DFT-PBE gives SnGeSiS<sub>6</sub> in Cc, monoclinic an enthalpy of formation of -0.39 eV/atom.
DFT-PBEsol predicts that ordered Ga<sub>0.75</sub>Al<sub>0.25</sub>N in P3m1, trigonal has an enthalpy of formation of -0.85 eV/atom.
PBE+D3(BJ) gives BiSbSeTe<sub>2</sub> in Imm2, orthorhombic (remark: doubtful: it includes the strain energy of another functional's geometry) an enthalpy of formation of -0.09 eV/atom.
MACE-MPA-0+D3(BJ) (machine-learned potential) predicts that K<sub>3</sub>GaO<sub>3</sub> in C2/m, monoclinic has an enthalpy of formation of -1.83 eV/atom.
DFT-PBE gives La<sub>2</sub>FeAlO<sub>6</sub> in R-3, rhombohedral (remark: doubtful: it includes the strain energy of another functional's geometry) an enthalpy of formation of -2.83 eV/atom.
SCAN gives PbSiCSn in R3m, rhombohedral (remark: doubtful: it includes the strain energy of another functional's geometry) an enthalpy of formation of 0.19 eV/atom.
DFT-PBE gives TaRuCoIn in P4mm, tetragonal an enthalpy of formation of -0.19 eV/atom.
MACE-MPA-0 (machine-learned potential) gives BaZnC<sub>2</sub>O<sub>6</sub> in R-3m, rhombohedral an enthalpy of formation of -1.98 eV/atom.
DFT-PBEsol predicts that KBiTi<sub>2</sub>O<sub>6</sub> in Pmm2, orthorhombic has an enthalpy of formation of -2.52 eV/atom.
SCAN predicts that TiWSi<sub>4</sub> in Amm2, orthorhombic has an enthalpy of formation of -0.14 eV/atom.
DFT-r2SCAN gives Al6AsSb5 in Cm an enthalpy of formation of -0.30 eV/atom.
DFT-PBEsol gives TaWCN in P3m1, trigonal an enthalpy of formation of -0.51 eV/atom.
SevenNet-l3i5 (machine-learned potential) predicts that TiVGeSi<sub>3</sub> in C2, monoclinic has an enthalpy of formation of -0.47 eV/atom.
In the lab, PtSb (P63/mmc) shows a formation enthalpy of -105 kJ/mol (298.15 K, direct synthesis calorimetry). LAK gives PtSb in F-43m, cubic an enthalpy of formation of -0.36 eV/atom.
DFT-PBE predicts that In<sub>2</sub>AuSb<sub>3</sub> in P-3m1, trigonal (remark: doubtful: it includes the strain energy of another functional's geometry) has an enthalpy of formation of -0.01 eV/atom.
In experiments on SiC (β, cubic, F-43m), the formation enthalpy is -65.3 kJ/mol, or -0.338 eV/atom (298 K). DFT (LDA) gives B1 SiC (remark: doubtful: it includes the strain energy of another functional's geometry) an enthalpy of formation of 0.38 eV/atom.
DFT-PBEsol predicts that GaB<sub>12</sub>C<sub>2</sub> in R-3m, rhombohedral has an enthalpy of formation of 0.02 eV/atom.
MACE-MPA-0 (machine-learned potential) gives ordered Ga<sub>2.5</sub>Al<sub>2.5</sub>C<sub>3</sub>N in P3m1, trigonal an enthalpy of formation of -0.05 eV/atom.
DFT-PBE predicts that Pr7Ni5In6Ge3 in P-6 has an enthalpy of formation of -0.60 eV/atom.
DFT (LDA) predicts that a sheet of SbScSeTe<sub>2</sub> has an enthalpy of formation of -0.69 eV/atom.
DFT-PBE predicts that ordered W<sub>0.25</sub>Mo<sub>0.75</sub>S<sub>2</sub> in P-6m2, hexagonal (remark: doubtful: it includes the strain energy of another functional's geometry) has an enthalpy of formation of -0.90 eV/atom.
WC gives FeCo<sub>3</sub> in Pmmm, orthorhombic an enthalpy of formation of 0.02 eV/atom.
DFT-PBEsol gives Ti<sub>3</sub>PtSi<sub>4</sub> in Pm, monoclinic an enthalpy of formation of -0.65 eV/atom.
MACE-MPA-0 (machine-learned potential) gives AuGaS2 in P4/nmm (remark: doubtful: it includes the strain energy of another functional's geometry) an enthalpy of formation of -0.14 eV/atom.